{"formula": "SnMnNiSe3", "sg": "P21/m", "xc": "r2SCAN+rVV10", "Fermi-level density of states [per eV per atom]": 0.35}
{"formula": "Na4Sn3F10", "sg": "C2/c", "xc": "r2SCAN", "mean atoms-in-molecules (AIM) charge on Na [e]": 0.91, "mean atoms-in-molecules (AIM) charge on Sn [e]": 1.52, "mean atoms-in-molecules (AIM) charge on F [e]": -0.82}
{"formula": "NpSr2K2O6", "sg": "C2/m", "xc": "r2SCAN", "absolute local spin moment on Np including SOC [Bohr magnetons]": 0.95, "total spin magnetic moment with spin-orbit coupling [μB per formula unit]": 0.95}
{"formula": "La5Si2B8", "sg": "P4/mbm", "xc": "r2SCAN", "interband ε2 averaged over 800–2500 nm": 25}
{"formula": "NbTl3O4", "sg": "Imm2", "xc": "HSE06", "computed energy gap [eV]": 3.4}
{"formula": "Au2AgPtSr8", "sg": "P2/m", "xc": "r2SCAN", "5d orbital population per Pt atom (occupied states)": 9.6, "occupied Pt 5d band centre relative to EF [eV]": -2.97, "4d orbital population per Ag atom (occupied states)": 9.9, "occupied Ag 4d band centre relative to EF [eV]": -5.23, "5d orbital population per Au atom (occupied states)": 9.9, "occupied Au 5d band centre relative to EF [eV]": -4.87}
{"formula": "Zr2BaN3", "sg": "Immm", "xc": "r2SCAN", "free-carrier plasma energy without interband screening [eV]": 3.12, "smallest principal Drude plasma energy ħω_p [eV]": 2.60, "lowest bulk plasmon energy [eV]": 12.80, "total solar absorptance of an opaque surface [%]": 69, "daylight transmittance of a 10 nm film [%]": 74, "width of the hyperbolic region [eV]": 0.00}
{"formula": "Zr2RhIn", "sg": "P4/mmm", "xc": "r2SCAN", "Fermi-level density of states [per eV per atom]": 0.73}
{"formula": "AuH3SBr3", "sg": "Pc", "xc": "r2SCAN+rVV10", "4p orbital population per Br atom (occupied states)": 5.4, "occupied Br 4p band centre relative to EF [eV]": -2.74}
{"formula": "Ti6Ru5Ga", "sg": "Immm", "xc": "r2SCAN", "mean atoms-in-molecules (AIM) charge on Ti [e]": 1.41, "mean atoms-in-molecules (AIM) charge on Ru [e]": -1.54, "mean atoms-in-molecules (AIM) charge on Ga [e]": -0.77}
{"formula": "Ca2LaZn2In2", "sg": "R-3m", "xc": "r2SCAN", "reflection dip wavelength λ_dip [nm]": 420, "reflectivity at the bottom of the spectral dip [%]": 41}
{"formula": "W2CaSrO8", "sg": "I-4m2", "xc": "r2SCAN", "mean atomic volume [Å^3/atom]": 16}
{"formula": "WV2Ti", "sg": "P4/mmm", "xc": "r2SCAN", "interband imaginary permittivity ε″ at 3 eV": 20, "interband imaginary permittivity ε″ at 5 eV": 12}
{"formula": "Zn2Mg9Ba", "sg": "I41/amd", "xc": "r2SCAN", "CIE L*": 90, "CIE a*": 0.00, "CIE b*": -2, "metric chroma C*ab": 2}
{"formula": "GaZnPdIr", "sg": "F-43m", "xc": "r2SCAN", "free-carrier plasma frequency [eV]": 6.29, "Fermi-surface rms average of vF [×10⁵ m/s]": 7.35, "ρλ [×10⁻¹⁶ Ω m²]": 10.6}
{"formula": "Re3As7", "sg": "Im-3m", "xc": "r2SCAN", "mean atoms-in-molecules (AIM) charge on Re [e]": 0.34, "mean atoms-in-molecules (AIM) charge on As [e]": -0.15}
{"formula": "FeH6P3O12", "sg": "R-3c", "xc": "r2SCAN+U", "maximum local spin magnetic moment μ_spin within a sphere [Bohr magnetons]": 4.10, "mean spin-splitting energy over the uppermost 1 eV of the occupied bands [eV]": 0.003, "splitting between spin-up and spin-down bands averaged over the bottom 1 eV of empty states [eV]": 0.00, "ΔE (lowest non-altermagnetic order minus lowest altermagnetic order) [meV per magnetic atom]": 8.2}
{"formula": "Mo2EuTlO8", "sg": "P4/nnc", "xc": "r2SCAN", "total magnetic moment per atom [μB per atom]": 0.5}
{"formula": "CsOsWO6", "sg": "Imma", "xc": "HSE06", "computed direct band gap [eV]": 1.98}
{"formula": "Sr2BeSi2O7", "sg": "P-421m", "xc": "r2SCAN", "in-plane (ab) electron effective mass [m₀]": 0.46, "effective electron mass in the c direction [m₀]": 0.49}
{"formula": "TlLi2NaI4", "sg": "I-42m", "xc": "r2SCAN+rVV10", "main component Vzz of the EFG tensor at Na [×10²¹ V/m²]": -0.69, "(Vxx − Vyy)/Vzz at the Na site": 0.00, "absolute value of the nuclear quadrupole coupling constant of sodium [MHz]": 1.73, "highest ν_NQR(Na) [MHz]": 0.866, "main component Vzz of the EFG tensor at Li [×10²¹ V/m²]": 0.039, "(Vxx − Vyy)/Vzz at the Li site": 0.00}
{"formula": "Ga4CuPd3La2", "sg": "P-4m2", "xc": "r2SCAN", "average Bader volume per La atom [Å^3]": 22.1, "average Bader volume per Pd atom [Å^3]": 22.1, "average Bader volume per Cu atom [Å^3]": 16.6, "average Bader volume per Ga atom [Å^3]": 16.6}
{"formula": "Cr4W", "sg": "I4/m", "xc": "r2SCAN", "total magnetic moment per atom [μB per atom]": 0.0}
{"formula": "Cu2Co3La", "sg": "P6/mmm", "xc": "r2SCAN", "interband imaginary permittivity ε″ at 0.5 eV": 44, "interband imaginary permittivity ε″ at 0.75 eV": 33, "interband imaginary permittivity ε″ at 1 eV": 32, "interband imaginary permittivity ε″ at 1.25 eV": 33, "interband imaginary permittivity ε″ at 1.5 eV": 27, "interband imaginary permittivity ε″ at 2 eV": 29}
{"formula": "In2Pd8Sc", "sg": "C2/m", "xc": "r2SCAN", "CIE L*": 79, "CIE a*": 2, "CIE b*": 1, "metric chroma C*ab": 2}
{"formula": "HfCu4Be", "sg": "R3m", "xc": "r2SCAN", "Fermi-level density of states [per eV per atom]": 0.068}
{"formula": "RuMn2MgC", "sg": "P4/mmm", "xc": "r2SCAN+SOC", "magnetocrystalline anisotropy coefficient [MJ/m³]": -1.86, "E_MAE [meV per magnetic atom]": -0.38}
{"formula": "Cr4MoNb", "sg": "F-43m", "xc": "r2SCAN", "Js [T]": 0.16, "spin polarization at the Fermi level [%]": 6}
{"formula": "Ce4Sb3", "sg": "I-43d", "experiment": "ordered moment = 1.24 μB (for Ce, roughly, at 2 K, by neutron diffraction)", "xc": "r2SCAN+rVV10", "cerium site moment [Bohr magnetons]": 1.32, "antimony site moment [Bohr magnetons]": -0.05}
{"formula": "PrBi2O4Cl", "sg": "P4/mmm", "xc": "r2SCAN", "C11 [GPa]": 167, "C12 [GPa]": 81.7, "C13 [GPa]": 30.3, "C33 [GPa]": 86.2, "C44 [GPa]": 15.3, "C66 [GPa]": 77.3}
{"formula": "SrMgAl2Sn", "sg": "Imm2", "xc": "r2SCAN", "C44 [GPa]": 27.7, "C55 [GPa]": 31.9, "C66 [GPa]": 26.6}
{"formula": "HoNa3Cl6", "sg": "P21/c", "xc": "r2SCAN+rVV10", "energy offset between the first and second valence bands [eV]": 0.00}